Computed values

* As8 In23 Mo1 Te24 (Cm): r²SCAN+rVV10 ρ 5.74 g/cm3, energy relative to the most stable decomposition products 66 meV per atom, crystal binding energy relative to isolated atoms 3.04 eV per atom
* AlAsO₄ (aluminium arsenate) (R3̄): r²SCAN+rVV10, averaged at 300 K average hole effective mass 4.62 mₑ
* Ga₂O₃ (gallium(III) oxide) (Ia3̄), (111)-oriented surface: r²SCAN+U γ_surf 1.0 J m-2
* I1 Mo1 Nb1 Te3 (C2/m): r²SCAN+rVV10 ρ 7.00 g/cm3, energy relative to the most stable decomposition products 61 meV per atom, crystal binding energy relative to isolated atoms 4.03 eV per atom, density of states at the Fermi level 0.23 per eV per atom
* Ba6 Co2 O18 Pb1 W3 (P3̄m1): r²SCAN average volume per atom 14 A^3/atom
* (0001)-oriented Al1 Ga1 Mo1 surface (P3₂12): r²SCAN (remark: on (0001), next to Mo) r²SCAN barrier height ΔE‡ for dissociating adsorbed H₂ 0.16 eV, r2SCAN TS energy for H₂ dissociation relative to the gas-phase molecule and clean surface -0.31 eV
* C2 Hg4 N2 Zr5 (R3̄m): r²SCAN ρ 10.13 g/cm3, energy relative to the most stable decomposition products 15 meV per atom, crystal binding energy relative to isolated atoms 5.23 eV per atom, density of states at the Fermi level 0.33 per eV per atom
* Nb₂C (niobium subcarbide) (Pnma), Hᵢ center: r²SCAN binding energy (BE) of one additional H atom 0.65 eV, V(host + one H atom) − V(host) 1.8 Å³, change in the cell's net magnetic moment due to a single hydrogen interstitial 0.00 μB
* Ca1 Hf1 La1 O6 Sc1 (Pc): a hybrid's calculation of manganese's light (HSE06 ΔSCF on r²SCAN+U's structure, scaled to measurement) luminescence energy of divalent manganese 2.13 eV
* SnTc2Br6 (P3): r²SCAN ρ 5.07 g/cm3, energy relative to the most stable decomposition products 239 meV per atom, crystal binding energy relative to isolated atoms 3.01 eV per atom
* RbScF4 (Cmcm): DD-r²SCANH with spin-orbit coupling calculated band gap E_g 12.6 eV
* Al6 O13 Sr4 (I4̄3m): r²SCAN modulus of rigidity (G) 30 GPa, E-modulus 80 GPa
* (103)-oriented Se4 Si1 Y5 surface (Immm): r²SCAN E_vac − E_F 3.0 eV
* Pd19 Tl5 (Pmmm): r²SCAN average volume per atom 16 A^3/atom
* Ge8 Li1 N10 Te4 Zr30 (P2/m): r²SCAN area-averaged γ of the equilibrium crystal shape (ECS) 0.39 J m-2, Wulff area fraction of the main facet family 85 %, equilibrium morphology flatness 10.52, crystal elongation from the Wulff construction 1.01, sphericity of the equilibrium crystal shape 0.43
* PdSiSe (Pca21): r²SCANh calculated minimum vertical gap between the valence and conduction bands 1.06 eV, ρ 6.68 g/cm3, energy relative to the most stable decomposition products 152 meV per atom
* Cd3 Hg2 S2 Se3 (C222): r²SCAN+rVV10 modulus of rigidity (G) 14 GPa, E-modulus 39 GPa
* Cs5Sc12O8N8 (P2/m): r²SCAN+rVV10 enthalpy of formation -2.5 eV per atom
* ZrIr2Zn (P4/mmm), (111) surface: r²SCAN γ_surf 1.9 J m-2
* Hf7 P14 Y6 (R3̄): r²SCAN average volume per atom 21 A^3/atom
* (112̄0)-oriented Al5 C4 N5 Si4 surface (P3m1), against: TiO2: band alignment (HSE06, as a correction to r²SCAN+rVV10) HSE06 electron injection barrier from rutile TiO₂ at the most stable facet 1.03 eV, VBO relative to rutile TiO₂ (HSE06, positive for a VBM below that of the rutile) -3.42 eV, min(CBO, VBO) with respect to rutile TiO₂ (HSE06) -3.42 eV
* Ce1 Co1 Sn2 (P2₁/m): r²SCAN magnetic moment 0.0 Bohr magnetons per atom
* Ni2 Ta1 Te2 (Pnma): r²SCAN+rVV10 B_0 54 GPa
* B2 barium telluride: r²SCAN+rVV10 modulus of rigidity (G) 19 GPa, E-modulus 48 GPa